Computed values

| formula | symmetry | system | theory | remark | volume [Å³ per atom] | measured |
|---|---|---|---|---|---|---|
| HfPd | P4/nmm | (110) biaxial strain, ε = +3% | DFT-HSE06 | - | 19.1 | - |
| C$_8$H$_{12}$Cl$_4$N$_4$O$_2$V$_2$ | P$\bar{1}$ | under 2 GPa | HSE06+D3 | - | 11.7 | C8H12Cl4N4O2V2 (P-1) at ambient pressure: volume 13.76 Å³/atom (120 K, diffraction) |
| Ta$_2$Co$_3$Ir | R$\bar{3}$m | - | MS-B86bl | doubtful | 13.4 | - |
| Zr2SiC | P63/mmc | - | DFT-PBEsol | - | 15.8 | - |
| Sc4Co2Cu | R-3m | - | DFT-PBEsol | - | 16.8 | - |
| BaSb7O9 | P4/mmm | - | PET-OMAD-S (machine-learned potential) | - | 16.3 | - |
| Nb$_2$MoCu | P4/mmm | - | DFT-r2SCAN | - | 15.9 | - |
| AgInSe$_2$ | R$\bar{3}$m | - | DFT-r2SCAN | - | 22.6 | AgInSe2 (I-42d): volume 27.00 Å³/atom (diffraction) |
| Mg$_2$CuGaSe$_4$ | I$\bar{4}$ | under 6 GPa | DFT-r2SCAN | - | 22.0 | - |
| CuAgCdPbSe$_2$Te$_2$ | P1 | - | DFT-PBEsol | - | 28.9 | - |
| Fe$_4$Ni$_5$ | I4/mmm | - | r2SCAN+rVV10 | - | 11.1 | - |
| Rh$_3$Ga | Fm$\bar{3}$m | - | MACE-MPA-0 (machine-learned potential) | - | 14.4 | - |
| Sn$_3$CdS$_4$ | Pm$\bar{3}$m | - | DFT (LDA) | - | 22.1 | - |
| Hf$_2$NbAl | Cmcm | - | DFT-r2SCAN | - | 19.3 | - |
| RhCu$_2$Al$_4$ | Cmmm | (001) biaxial strain, ε = -1% | DFT-PBEsol | - | 14.1 | - |
| HfSc$_2$PdCu$_2$Zn$_3$ | Amm2 | (001) biaxial strain, ε = +0.75% | DFT-PBEsol | - | 16.0 | - |
| CsH₂O₈P₂Sc | P2₁/c | +3% uniaxial strain along [100] | r2SCAN+D3(BJ) | - | 12.9 | unstrained CsH2O8P2Sc (P21/c): volume 12.88 Å³/atom (295 K, diffraction) |
| L12 Cu$_3$Au | - | - | optB86b-vdW | - | 13.2 | volume 13.08 Å³/atom (diffraction) |
| naphthalene (C$_{10}$H$_8$) | - | under 0.5 GPa | r2SCAN+D3(BJ) | - | 8.8 | C10H8 (P21/c) at ambient pressure: volume 9.50 Å³/atom (80 K, diffraction) |
| C17H22B10 | P-1 | at 1 GPa | r2SCAN+D3(BJ) | - | 8.4 | C17H22B10 (P-1) at ambient pressure: volume 9.63 Å³/atom (293 K, diffraction) |
| D022 TaPd$_3$ | I4/mmm | uniaxial [100] strain of +1.6% | SevenNet-l3i5 (machine-learned potential) | - | 15.7 | unstrained TaPd3 (I4/mmm): volume 15.01 Å³/atom (diffraction) |
| Zn$_2$SnSe$_4$ | I$\bar{4}$2m | - | DFT-PBEsol | - | 24.9 | - |
| Mg$_3$CdS$_4$ | P$\bar{4}$3m | - | PET-OMat-S (machine-learned potential) | - | 23.8 | - |
| Y$_2$CoPt | P4/mmm | - | DFT-HSE06 | - | 20.8 | - |
| AgInSnTe$_4$ | I$\bar{4}$ | - | DFT-HSE06 | - | 35.2 | - |
| Sb$_2$AsS$_2$ | C2/m | (001) biaxial strain, ε = +1.5% | r2SCAN+D3(BJ) | - | 24.9 | unstrained Sb2AsS2 (C2/m): volume 24.04 Å³/atom (diffraction) |
| SrMgPd2Hg | I-4m2 | - | PET-MAD-S 1.6 (machine-learned potential) | - | 22.1 | - |
| TiPdGe | P-62m | +2% uniaxial strain along [1-100] | PET-OMat-S (machine-learned potential) | - | 15.9 | unstrained TiPdGe (P-62m): volume 15.52 Å³/atom (293 K, diffraction) |
| La3Cu3Sb4 | I-43d | -0.75% biaxial strain in the (110) plane | DFT-r2SCAN | - | 23.9 | - |
| KMnVF$_6$ | P312 | (0001) biaxial strain, ε = -3% | DFT-HSE06 | - | 16.0 | - |
| Hf$_3$Mo$_2$Se$_9$Te | P3m1 | under 0.5 GPa | rVV10 | - | 24.0 | - |
| Cd$_3$Be$_3$SSe$_5$ | Cm | - | DFT-PBEsol | - | 21.6 | - |